{"compound": "Fe2ThSiC", "space_group": "Cmcm, #63", "method": "r2SCAN", "density [g/cm³]": 8.57, "energy above competing phases [meV/atom]": -34, "cohesive energy [eV/atom]": 5.94, "states at Fermi level [per eV per atom]": 0.14}
{"compound": "orthorhombic CoMnSi", "method": "r2SCAN", "surface energy of the lowest termination of the easiest face [J/m²]": 1.87, "work function of the lowest termination of the easiest face [eV]": 4.29}
{"compound": "Zn3WN4", "space_group": "Pmn21", "method": "HSE06", "calculated band gap [eV]": 3.83, "lab value": "band gap = 4.0 eV (powder, diffuse reflectance)"}
{"compound": "Pt2Ge", "space_group": "I4/mmm, #139", "method": "r2SCAN", "magnetic moment [μB/atom]": 0.00}
{"compound": "ErTlTe2", "space_group": "R-3m, #166", "method": "r²SCAN+rVV10", "remark": "4f moments left out", "magnetic moment [μB/atom]": 0.00}
{"compound": "Cr2HgO4", "space_group": "Fd-3m, #227", "method": "r²SCAN+rVV10", "bulk modulus [GPa]": 186}
{"compound": "LaSn5", "space_group": "P4/mmm", "method": "r²SCAN+rVV10", "density [g/cm³]": 7.21, "energy above competing phases [meV/atom]": 74, "cohesive energy [eV/atom]": 3.93, "states at Fermi level [per eV per atom]": 0.53}
{"compound": "Cs4AuCl", "space_group": "P2/m", "method": "r²SCAN+rVV10", "density [g/cm³]": 3.29, "energy above competing phases [meV/atom]": 60, "cohesive energy [eV/atom]": 2.21, "states at Fermi level [per eV per atom]": 0.60}
{"compound": "AuBiO2", "space_group": "C2/c, #15", "method": "HSE06", "calculated band gap [eV]": 1.38}
{"compound": "Sc3SbTe2", "space_group": "R-3m, #166", "method": "r²SCAN+rVV10", "shear modulus [GPa]": 41, "Young's modulus [GPa]": 103}
{"compound": "MnCd3Te4", "space_group": "Pmm2, #25", "method": "r²SCAN+rVV10", "formation energy [eV/atom]": -0.52}
{"compound": "NaScP2S6", "space_group": "P-31c", "method": "r2SCAN", "bulk modulus [GPa]": 18}